First-principles data

Y3GeTe2 [No. 12] by r²SCAN → mean atomic volume 28 Å³ per atom
(101) Sn4AgPd surface [No. 123], film thickness 7.6 Å by HISS (remark: doubtful) → mean density of states in a window of roughly ±0.2 eV centred on EF 0.304 states/eV per atom
Lu2S2Te [No. 71] by PBEsol → K0 51 GPa
Ga3AgAu4Ca2 [No. 115] by PET-OMAD-S (machine-learned potential) → K0 81 GPa
MoTa3S7Se [No. 160] by HSE06+D3(BJ) → mean density of states in a window of roughly ±0.4 eV centred on EF 0.422 states/eV per atom
Nb4N5 [No. 87] by PET-OMAD-S (machine-learned potential) → mean atomic volume 11 Å³ per atom [observed: volume 11.28 Å³/atom (diffraction)]
AgTaS2 [No. 194], neutral silver vacancy, 32-atom supercell, elemental reference states by PET-OMat-S (machine-learned potential) → formation enthalpy -0.1 eV
CuFeZr3 [No. 12] by HSE06 (remark: doubtful: it includes the strain energy of another functional's geometry) → E_f 0.2 eV/atom
Al3IrMg2 [No. 166], silver atom occupying an iridium lattice site, substitution level 1/8 by MS-B86bl → mean density of states in a window of roughly ±0.4 eV centred on EF 0.360 states/eV per atom
Rh8Ti [No. 139] by PET-OMAD-S (machine-learned potential) (remark: without LO-TO splitting) → top zone-centre optical mode 254 cm-1
AlAgCo2 [No. 156] by PET-OMat-S (machine-learned potential) → mean atomic volume 14 Å³ per atom
AlGa2 [No. 123] by LDA (VWN) → mean density of states in a window of roughly ±0.2 eV centred on EF 0.427 states/eV per atom, Fermi velocity averaged over the Fermi surface 10.80 10⁵ m/s
(010) WLa2N4 surface [No. 70], film thickness 10.6 Å by HISS → calculated lowest direct band-gap energy E_dir 2.594 eV
AuBa2Sb, (110)-cut slab, film thickness ~12 Å, plane indexed on the ordered lattice, P replacing the outermost Sb atoms by PBEsol → calculated lowest direct band-gap energy E_dir 0.694 eV
BiSb2GaSe6, neutral Sb vacancy (5-fold site) in a sheet, 20-atom cell by r²SCAN (remark: doubtful) → E_vac − E_CBM 5.4 eV
Ni2Pt5Co2Fe [No. 123] by r²SCAN → mean atomic volume 13 Å³ per atom
TlNaCs2F6 [No. 225], neutral sodium vacancy, 40-atom simulation cell by r²SCAN → M_tot per cell 1 μ_B, maximum site-projected spin moment 0.101 μ_B
Ag3AuSc2 [No. 99], cadmium atom occupying a silver lattice site (next to 5 Ag and 5 Sc), substitution level 1/12 by r2SCAN+rVV10 → ΔE_sub 0.0 eV
BaSO4 [Pnma] by GW (G₀W₀@r2SCAN) → calculated largest energy gap near the Fermi level 8.980 eV, calculated occupied-unoccupied gap 8.980 eV
Si2CN4 [No. 7], niobium atom occupying a silicon lattice site, substitution level 1/8 by optB86b-vdW → M_tot per cell 0.999 μ_B, maximum site-projected spin moment 0.751 μ_B
ZnMg2O3 [No. 40], neutral native magnesium interstitial, 24-atom simulation cell by HSE06 → calculated largest energy gap near the Fermi level 3.520 eV, calculated occupied-unoccupied gap 3.520 eV
Sn2PbBaO6 [No. 25], neutral antisite barium on the lead sublattice, 40-atom simulation cell by DD-PBE0 → calculated largest energy gap near the Fermi level 3.062 eV, calculated occupied-unoccupied gap 3.062 eV
Cu2ZnSnSe4 [I-42m], Mg substituting for Cu, 1 in 8 by AM05+U → calculated largest energy gap near the Fermi level 0.324 eV, calculated occupied-unoccupied gap 0.000 eV [observed: undoped Cu2ZnSnSe4 (kesterite, I-4): band gap 1.0 eV (approximate value)]
YFe4P12 [Im-3] by r²SCAN → a-axis length 7.757 angstrom [observed: a = 7.789 Å (filled skutterudite)]